PBEsol predicts that Fe3Ge [Fm-3m] (+2% biaxial strain in the (110) plane) has a net moment of 1.32 μB per atom. Measurements on unstrained Fe3Ge (Fm-3m) find a saturation moment per atom of 1.323 μB (saturation magnetisation).
PBEsol predicts that NiAgIn2 [P2_1/m] has a lowest optical phonon at the zone centre (negative if imaginary) of 56.12 cm⁻¹.
WC predicts that Sc2InS [R-3m] (uniaxial strain ∥ [1-100]: +3%) has a computed band gap of 0.00 eV.
r2SCAN predicts that Ge6SSe3Te2 [P3m1] (under biaxial strain of +2% in the (0001) plane) has a mean electron mass of 0.28 electron masses.